Calculated properties

With r²SCAN, we obtain for GeSnSe4 in Imma a volume of 25.3 Å^3/atom.
Calculations on PdSe2 in Pa-3 with PBEsol yield a Hill-averaged Poisson ratio of 0.389.
With PBE, we obtain for RhCo in Pm-3m a theoretical density of 10.28 g/cc, an average distance from each atom to its closest neighbor of 2.570 angstrom, an a of 2.968 angstrom and a shortest Rh nearest-neighbor distance of 2.570 angstrom.
With PBEsol, we obtain for SnSi3C4 in Amm2 (+0.8% [100] uniaxial strain) a distance from tin to the furthest atom in its first coordination sphere of 2.109 angstrom and an average transverse strain of -0.146 %.
Calculations on Ba2CaTi3O9 in Amm2 (-1.5% (001) biaxial strain) with PBE yield an a of 3.879 angstrom, a unit cell dimension b of 5.616 angstrom, a c-axis length of 17.45 angstrom, a theoretical density of 5.261 g/cc, an average distance from each atom to its closest neighbor of 2.031 angstrom and a minimum distance from O to its nearest neighbors of 1.830 angstrom.
Calculations on In3SbBi2 in Pmm2 (+2% biaxial strain in the (001) plane) with PBEsol (remark: doubtful) yield an average DOS within approximately ±0.4 eV of the Fermi level of 0.340 states/eV per atom.
Calculations on W4S7Se in Pm (+1% uniaxial strain along [010], other dimensions held) with PBE+D3(BJ) yield a hole effective mass (harmonic mean over directions) of 0.644 mₑ, a strain energy per atom of 1.191 meV atom⁻¹ and a uniaxial stress σ (positive in tension) of 2.370 GPa.
With PBE, we obtain for CsAuBr3 in C2/m (at the lattice parameters of RbAuBr3) (remark: doubtful) a theoretical band gap of 0.66 eV. Experiment gives unstrained CsAuBr3 (I4/mmm) a band gap of 1.6 eV (optical measurement).
Calculations on CSi2 in C2/m with r²SCAN yield a DOS at the Fermi level of 0.184 states/eV per atom.
With LDA, we obtain for Sc2O2Se in I-4m2 a volume of 15.4 Å^3/atom.
Calculations on AgAuTe in Cmcm (-1.5% uniaxial strain along [001]) with PBEsol yield an a of 4.419 angstrom, a unit cell dimension b of 8.599 angstrom, a c-axis length of 7.670 angstrom, a theoretical density of 9.854 g/cc, an average distance from each atom to its closest neighbor of 2.699 angstrom and a minimum distance from Au to its nearest neighbors of 2.699 angstrom.
Calculations on a freestanding sheet of In2TeSe (-1% in-plane uniaxial strain perpendicular to the shortest lattice vector) with PBEsol (remark: doubtful) yield an electron affinity (EA) of 4.15 eV.